Calculated properties

PBE gives trigonal GaAlPSb (space group P3m1) a cell length a of 4.122 Å, a c-axis lattice parameter of 6.822 Å, a volumetric mass density of 4.125 g cm⁻³ and an average nearest-neighbor distance ⟨d_NN⟩ of 2.469 Å. PBEsol gives orthorhombic AlSi₂O₆ (space group C222) (-1% biaxial strain in the (001) plane) a cell length a of 5.046 Å, a lattice constant b of 9.102 Å, a c-axis lattice parameter of 5.877 Å, a volumetric mass density of 2.205 g cm⁻³, an average nearest-neighbor distance ⟨d_NN⟩ of 1.625 Å and a d_min(O–first shell) of 1.607 Å. PBEsol predicts that Ti2PdNiSi4 (space group Pm) has a cell length a of 4.727 Å, a lattice constant b of 3.713 Å, a c-axis lattice parameter of 6.309 Å, a volumetric mass density of 5.601 g cm⁻³, an average nearest-neighbor distance ⟨d_NN⟩ of 2.405 Å and a conventional unit cell angle β of 92.32 °. PBEsol gives cubic MnRhCoSn (space group F4̄3m) (at 15 GPa) a cell length a of 5.944 Å, a volumetric mass density of 10.61 g cm⁻³, an average nearest-neighbor distance ⟨d_NN⟩ of 2.574 Å and a ⟨d⟩ from the Co site to its 8 NNs of 2.574 Å. In experiments on MnRhCoSn (F-43m) at ambient pressure, a = 6.149 Å (powder XRD). PBE+U gives orthorhombic Rb₂Li₃VO₄ (space group Ibam) a cell length a of 5.046 Å, a lattice constant b of 10.02 Å and a c-axis lattice parameter of 11.57 Å. r2SCAN gives cubic PtTl₄ (space group Im3̄m) (at 2 GPa) a cell length a of 6.536 Å, a volumetric mass density of 12.04 g cm⁻³, an average nearest-neighbor distance ⟨d_NN⟩ of 2.830 Å, a d_min(Tl–first shell) of 2.830 Å, a longest Tl–X distance (X = first-shell neighbor) of 2.830 Å and a relative volume variation of -4.423 %. r²SCAN+D3(BJ) predicts that monoclinic SnMgO₂ (space group Pm) (at 16 GPa) has a cell length a of 4.579 Å, a lattice constant b of 3.187 Å, a c-axis lattice parameter of 10.48 Å, a volumetric mass density of 5.727 g cm⁻³, an average nearest-neighbor distance ⟨d_NN⟩ of 1.975 Å and a ⟨d⟩ from the Mg site to its 4 NNs of 1.951 Å. r2SCAN predicts that tetragonal Sr₂TiRuO₆ (space group P4/mmm) has a cell length a of 3.922 Å, a c-axis lattice parameter of 7.866 Å, a volumetric mass density of 5.767 g cm⁻³, an average nearest-neighbor distance ⟨d_NN⟩ of 2.114 Å, a d_min(Sr–first shell) of 2.759 Å and a longest Sr–X distance (X = first-shell neighbor) of 2.796 Å. PBE predicts that rhombohedral InGa₂AlAs₄ (space group R3m) has a cell length a of 4.138 Å, a c-axis lattice parameter of 40.64 Å, a volumetric mass density of 4.802 g cm⁻³, an average nearest-neighbor distance ⟨d_NN⟩ of 2.505 Å, a d_min(Al–first shell) of 2.468 Å and a longest Al–X distance (X = first-shell neighbor) of 2.513 Å. PBEsol predicts that trigonal InGaNAs (space group P3m1) (+2.4% uniaxial strain along [1-100]) has a cell length a of 3.664 Å, a c-axis lattice parameter of 6.572 Å, a volumetric mass density of 6.041 g cm⁻³, an average nearest-neighbor distance ⟨d_NN⟩ of 2.230 Å, a d_min(As–first shell) of 2.511 Å and a longest As–X distance (X = first-shell neighbor) of 2.552 Å. PBE gives orthorhombic Co₃NiSi₈ (space group Cmmm) (+1% uniaxial strain along [100]) a cell length a of 7.678 Å, a lattice constant b of 10.68 Å, a c-axis lattice parameter of 3.788 Å, a volumetric mass density of 4.921 g cm⁻³, an average nearest-neighbor distance ⟨d_NN⟩ of 2.318 Å and a d_min(Co–first shell) of 2.315 Å. PBE gives Sc2Mn4Al3C3 (space group Cmcm) a cell length a of 9.005 Å, a lattice constant b of 5.148 Å and a c-axis lattice parameter of 12.52 Å. PBEsol predicts that orthorhombic BaTeSe (space group Fmmm) (+1% biaxial strain in the (010) plane) has a cell length a of 8.874 Å, a lattice constant b of 9.539 Å, a c-axis lattice parameter of 9.839 Å, a volumetric mass density of 5.485 g cm⁻³, an average nearest-neighbor distance ⟨d_NN⟩ of 2.892 Å and a d_min(Te–first shell) of 2.766 Å. PBE predicts that Au2AlPbO4 (space group P-6m2) (+2% biaxial strain in the (0001) plane) has a cell length a of 3.248 Å, a c-axis lattice parameter of 25.57 Å, a volumetric mass density of 9.840 g cm⁻³, an average nearest-neighbor distance ⟨d_NN⟩ of 2.087 Å, a d_min(Al–first shell) of 2.063 Å and a longest Al–X distance (X = first-shell neighbor) of 2.064 Å. PBEsol gives tetragonal BaCrSb₂ (space group I4/mmm) (+1.6% uniaxial strain along [001]) a cell length a of 4.300 Å, a c-axis lattice parameter of 25.03 Å, a volumetric mass density of 6.211 g cm⁻³, an average nearest-neighbor distance ⟨d_NN⟩ of 2.986 Å, a d_min(Sb–first shell) of 2.703 Å and a longest Sb–X distance (X = first-shell neighbor) of 3.041 Å. PBEsol predicts that tetragonal Sr₂CaTi₃O₉ (space group P4/mmm) (at 3 GPa) has a cell length a of 3.859 Å, a c-axis lattice parameter of 11.57 Å, a volumetric mass density of 4.845 g cm⁻³, an average nearest-neighbor distance ⟨d_NN⟩ of 2.083 Å, a d_min(Sr–first shell) of 2.729 Å and a longest Sr–X distance (X = first-shell neighbor) of 2.751 Å.